formula, symmetry, system, method, remark, result, experiment
Au₄Cu, No. 139, -, DFT (PBEsol), -, lowest optical phonon at the zone centre (negative if imaginary) 54.32 cm⁻¹; resistivity from phonons at 300 K (in the basal plane) 2.746 μΩ cm; resistivity from phonons at 300 K (along c) 3.144 μΩ cm; electron-phonon coupling constant λ 0.179; electrons' mean free path at 300 K 31.54 nm, -
KAlSeTe, No. 24, +1.2% uniaxial strain along [010], DFT (LDA), -, calculated band gap 2.33 eV, -
cobalt(II) oxide, No. 160, -, HISS, -, net moment 0.00 μB per atom, -
Nb2O2IBr3, P1, -, DFT (PBEsol), -, mean electron mass 0.91 electron masses, -
Sr₂ScBiO₆, No. 87, -, TASK, -, calculated smallest direct gap 2.828 eV, -
GaAl₂P₃, No. 119, +1.2% uniaxial strain along [001], hybrid DFT (HSE06), -, calculated band gap 2.25 eV, -
NbNi3, Fmmm, -, DFT (r2SCAN), -, volume 12.1 Å³ per atom, NbNi3 (Pmmn): volume 12.44 Å³/atom (diffraction)
BiSb₃S₄Te₂, No. 6, -, rVV10, -, shear modulus (Hill average) 17.73 GPa; Young's modulus (Hill average) 44.78 GPa; highest zone-centre vibration of the computed cell 251.6 cm⁻¹; Poisson's ratio (Hill average) 0.263, -
LiGeP, No. 160, -, DFT (LDA), -, mean electron mass 0.26 electron masses, -
ZnTeO₄, No. 13, on the lattice of ZnWO4, hybrid DFT (HSE06), -, calculated band gap 2.90 eV, -
Ag₂CuSi, No. 123, -, rev-vdW-DF2, -, calculated band gap 0.00 eV, -
BaMn₂SbAs, No. 107, -, hybrid DFT (HSE06), not the ground state; doubtful: it relaxed to a cell whose proportions differ from the given one's by over 8%; without LO-TO splitting, top optical phonon 200 cm⁻¹, -
V₂IrC, No. 160, -, DFT (LDA), doubtful: it includes the strain energy of another functional's geometry, energy of formation -0.56 eV per atom, -
Zr₃CuGa₅, No. 189, -, DFT (PBEsol), without LO-TO splitting, top optical phonon 232 cm⁻¹, -
Ta₃NbMo₂C₆, No. 156, -, hybrid DFT (HSE06), -, calculated band gap 0.00 eV, -
ScSbTe, P4/nmm, -, DFT (PBEsol), -, resistivity from phonons at 300 K (in the basal plane) 14.05 μΩ cm; resistivity from phonons at 300 K (along c) 69.86 μΩ cm; electron-phonon coupling constant λ 0.340; electrons' mean free path at 300 K 8.794 nm, -